We ran rev-vdW-DF2 on InS (I4/mmm) (remark: without LO-TO splitting) and found that its highest optical phonon frequency at Γ is 286 1/cm. As measured, InS (Pnnm) has a highest zone-centre phonon of 317.6 cm⁻¹ (single crystal, 300 K, Raman scattering). We ran GGA-PBEsol on NiAs-type ScTe (P63/mmc) (+2% uniaxial strain along [1-100]) (remark: without LO-TO splitting) and found that its highest optical phonon frequency at Γ is 226 1/cm. When MoNbO4 (P-42_1m) is calculated with GGA-PBEsol (remark: without LO-TO splitting), the highest optical phonon frequency at Γ is 725 1/cm. When ScIn2AlN4 (R-3m) (at 4 GPa) is calculated with r²SCAN (remark: without LO-TO splitting), the highest optical phonon frequency at Γ is 676 1/cm. We ran GGA-PBEsol on corundum-type V2O3 (uniaxially strained by +1.6% along [0001]) (remark: doubtful; without LO-TO splitting) and found that its highest optical phonon frequency at Γ is 623 1/cm. We ran r²SCAN on MgCu2GeTe4 (I-42m) (+1.5% equibiaxial strain in (001)) (remark: without LO-TO splitting) and found that its highest optical phonon frequency at Γ is 252 1/cm. We ran r²SCAN on Ca2InGaN2 (P4mm) (at 3 GPa) (remark: without LO-TO splitting) and found that its highest optical phonon frequency at Γ is 722 1/cm. When HfPdSi (P-62m) is calculated with PET-OMAD-S (machine-learned potential) (remark: without LO-TO splitting), the highest optical phonon frequency at Γ is 348 1/cm. When Na2SrGeCl6 (R3) is calculated with GGA-PBEsol (remark: without LO-TO splitting), the highest optical phonon frequency at Γ is 233 1/cm. We ran r²SCAN on MgMoN2 (P63/mmc) (at 6 GPa) (remark: without LO-TO splitting) and found that its highest optical phonon frequency at Γ is 814 1/cm. We ran HSE on CdZn4S5 (R3m) (in the unit cell of CdZn4Se5) (remark: without LO-TO splitting) and found that its highest optical phonon frequency at Γ is 291 1/cm. We ran SevenNet-l3i5 (machine-learned potential) on Al4PAsSb2 (P-4m2) (remark: without LO-TO splitting) and found that its highest optical phonon frequency at Γ is 368 1/cm. When SnZrBr6 (R-3) is calculated with HSEsol (remark: without LO-TO splitting), the highest optical phonon frequency at Γ is 204 1/cm. We ran GGA-PBEsol on TaNb2Au6Al3 (Cmmm) (remark: without LO-TO splitting) and found that its highest optical phonon frequency at Γ is 274 1/cm. When Cu2Ga2SeSTe2 (C2) is calculated with GGA-PBEsol (remark: without LO-TO splitting), the highest optical phonon frequency at Γ is 301 1/cm. When HfSn2S5Se (Cm) (-4.5% axial strain along [001] at fixed cross-section) is calculated with PET-MAD-S 1.6+D3(BJ) (machine-learned potential) (remark: without LO-TO splitting), the highest optical phonon frequency at Γ is 348 1/cm. We ran GGA-PBEsol on Co2ZnGe2 (P-3m1) (remark: without LO-TO splitting) and found that its highest optical phonon frequency at Γ is 298 1/cm. When AlB2N2P (P3m1) is calculated with rVV10 (remark: without LO-TO splitting), the highest optical phonon frequency at Γ is 996 1/cm. When AgGa3As2Se2 (P-4m2) is calculated with r²SCAN (remark: without LO-TO splitting), the highest optical phonon frequency at Γ is 278 1/cm. We ran HSE06+D3 on Mg2CaI6 (C2/m) (remark: without LO-TO splitting) and found that its highest optical phonon frequency at Γ is 246 1/cm. We ran HSE on Sr2SnPbSi (Pm) (in the unit cell of Sr2SnSiGe) (remark: without LO-TO splitting) and found that its highest optical phonon frequency at Γ is 331 1/cm. We ran HSE on NbP (Pnma) (remark: without LO-TO splitting) and found that its highest optical phonon frequency at Γ is 400 1/cm. In experiments on NbP (I41md), the highest zone-centre phonon is 391 cm⁻¹ (single crystal, Raman at room temperature). We ran GGA-PBEsol on Zr4SbC2As (P-6m2) (remark: without LO-TO splitting) and found that its highest optical phonon frequency at Γ is 538 1/cm. When TaNi6Si4 (P-6m2) is calculated with HSE (remark: without LO-TO splitting), the highest optical phonon frequency at Γ is 454 1/cm. We ran HSE on CuMgAs (P63mc) (remark: without LO-TO splitting) and found that its highest optical phonon frequency at Γ is 317 1/cm. We ran HSE on TiNiZnIn (F-43m) (remark: without LO-TO splitting) and found that its highest optical phonon frequency at Γ is 229 1/cm. We ran GGA-PBEsol on YRuIr (Imma) (remark: without LO-TO splitting) and found that its highest optical phonon frequency at Γ is 246 1/cm. When Mg2SeTe (I-42d) (at 1.5 GPa) is calculated with GGA-PBEsol (remark: without LO-TO splitting), the highest optical phonon frequency at Γ is 312 1/cm. We ran r²SCAN on PtP2 (C2/c) (remark: without LO-TO splitting) and found that its highest optical phonon frequency at Γ is 486 1/cm. We ran HSE on Ca2AuZn3 (R-3m) (remark: without LO-TO splitting) and found that its highest optical phonon frequency at Γ is 201 1/cm. When La2PtZnSi2 (P-6m2) is calculated with PET-OMAD-S (machine-learned potential) (remark: without LO-TO splitting), the highest optical phonon frequency at Γ is 318 1/cm. When In3As2Sb (Cmc2_1) is calculated with PET-OMAD-S (machine-learned potential) (remark: without LO-TO splitting), the highest optical phonon frequency at Γ is 212 1/cm.